Simulation summary

## Fe2CoCuB4 (iron cobalt copper boride) [Imm2], -0.8% uniaxial strain along [100]
DFT (PBEsol) results
calculated band-gap energy: 0.0 eV

## Mo3Al2C (molybdenum aluminum carbide) [P4132], -0.8% uniaxial strain along [111]
DFT (r2SCAN) results
average DOS within approximately ±0.4 eV of the Fermi level: 0.623 states/eV per atom
energy difference ΔE with respect to the unstrained lattice: 0.693 meV atom⁻¹
tension-positive uniaxial stress: -2.201 GPa

## Nb2FeZn intermetallic [P4/mmm]
OFR2 results
volume per atom: 15 Å^3/atom

## LiMg2AlSe4 (lithium magnesium aluminum selenide) [I-4]
DFT (PBEsol) results
elastic stiffness constant C33: 56.54 GPa
elastic stiffness constant C44: 22.04 GPa
Poisson's ratio νH in the Hill approximation: 0.335
aggregate compressional wave velocity VP: 4.400 km s⁻¹
isotropic aggregate VS: 2.191 km s⁻¹
Debye temperature ΘD from the average sound velocity: 252.4 K

## W2NiAl3 intermetallic [R-3m]
DFT (r2SCAN) results
calculated band-gap energy: 0.0 eV

## CoNi4Pd3 [Cmmm]
PBEsol+DMFT results
max. long-lived d moment (PM state): 1.797 Bohr magnetons
largest instantaneous d-shell moment m_inst: 1.954 Bohr magnetons

## Ti2ZnGa intermetallic [P4/mmm]
DFT (PBEsol) results
calculated band-gap energy: 0.0 eV

## Sn4SiCGe4 [P1], at 1 GPa
GFN1-xTB (tight binding) results
volume per atom: 23 Å^3/atom

## OsKOBr4 [C2/m], -0.8% uniaxial strain along [001]
vdW-DF-cx results
volume per atom: 25 Å^3/atom

## MoCr3 intermetallic [Cmcm]
DFT (PBEsol) results
average DOS within approximately ±0.2 eV of the Fermi level: 0.769 states/eV per atom

## SrCuSe2 (strontium copper selenide) [Cmcm], +2.4% biaxial strain in the (001) plane
DFT (PBEsol) results
volume per atom: 26 Å^3/atom

## KFeSe2 [C2/c]
AM05 results
maximum local spin moment: 2.964 Bohr magnetons
lab value: ordered moment = 3 μB (for Fe, give or take 0.2)